formula	space group	experiment	method	B0 [GPa]
rhombohedral Pm4HgS2	R-3m, rhombohedral	-	r²SCAN+rVV10	66
Nd2GaSe	Cmcm	-	r²SCAN+rVV10	73
monoclinic AlCl3	C2/m, monoclinic	-	r²SCAN+rVV10	9
anatase TiO2	-	bulk modulus 190 GPa (anatase, 298 K, isothermal)	r2SCAN	199
BiScTe2	R-3m	-	r²SCAN+rVV10	43
triclinic Al2Ge4O11	P-1, triclinic	-	r²SCAN+rVV10	54
B2 PdAl	-	-	r2SCAN	172
orthorhombic Sc4BS3	Cmmm, orthorhombic	-	r2SCAN	104
HoCu2In	Fm-3m	-	PBEsol	101
tetragonal Ni6SiAs	P4/mmm, tetragonal	-	r2SCAN	221
BiMg2VO6	Pnma	-	r2SCAN	87
NdHBr2	P63/mmc	-	r²SCAN+rVV10	28
rhombohedral SrSn3	R-3m, rhombohedral	-	r2SCAN	29
MnB4	Pnnm	MnB4 (monoclinic, Peierls-distorted, P21/c): bulk modulus 254 GPa (synchrotron powder X-ray diffraction in diamond anvil cell)	r2SCAN	280
In2AlP3	I-4m2	-	r2SCAN	75
Ni2In3	P-3m1	-	r2SCAN	110
monoclinic Sm2RhCu	P21/m, monoclinic	-	r2SCAN	78
hexagonal DyCo3Si2	P6/mmm, hexagonal	-	r2SCAN	185
orthorhombic CrVO4	-	bulk modulus 63 GPa (orthorhombic CrVO4-type (phase III), 300 K, high-pressure powder XRD)	r2SCAN	109
orthorhombic UNiGe	Pnma, orthorhombic	-	r2SCAN	94
orthorhombic ZrNiSb	Pnma, orthorhombic	-	r2SCAN	145
Sc4Bi3Te	Cmmm	-	r2SCAN	64
orthorhombic ZnCrO4	Cmcm, orthorhombic	-	r²SCAN+rVV10	84
Ga7AlAs8	F-43m	-	r²SCAN+rVV10	75